YNbCu2Si4 in P4mm was studied in optB88-vdW, where its volume per atom equals 16 A^3/atom.

ZnHgTe2 in R3m was studied in DFT (PBE), where its unit cell dimension a equals 4.525 Å, its c-axis lattice parameter equals 22.24 Å, its density equals 6.585 g/cm^3, its mean nearest-neighbour distance equals 2.725 Å, its distance from tellurium to the closest atom in its first coordination shell equals 2.666 Å and its longest center-to-vertex distance in the Te coordination polyhedron equals 2.848 Å.

Within DFT-LDA, Mg5Zn3Se6Te2 in P1 (P1 order with 58% unlike pairs) is found to have a volume per atom of 25 A^3/atom.

Fe2B (iron boride) in I4/mcm was studied in DFT-LDA (remark: doubtful), where its c-axis lattice parameter equals 4.043 Å. In experiments on Fe2B (I4/mcm), a = 5.109, c = 4.248 Å (CuAl2 type).

HfSSe in P3m1 was studied in WC, where its calculated Eg (direct) equals 1.496 eV.

413 MAX phase Ti4AlN3 was studied in PW91, where its volume per atom equals 11 A^3/atom. When Ti4AlN3 (P63/mmc) is measured, the volume is 11.33 Å³/atom (diffraction).

NaMgAs (sodium magnesium arsenide) in P4/nmm (-2.25% biaxial strain in the (001) plane, other dimensions held) was studied in r2SCAN+rVV10, where its calculated band gap equals 1.9 eV.

ordered Ge1.5Sn1.5N4 in Cc was studied in DFT (PBE), where its formation energy per atom equals 0.2 eV per atom.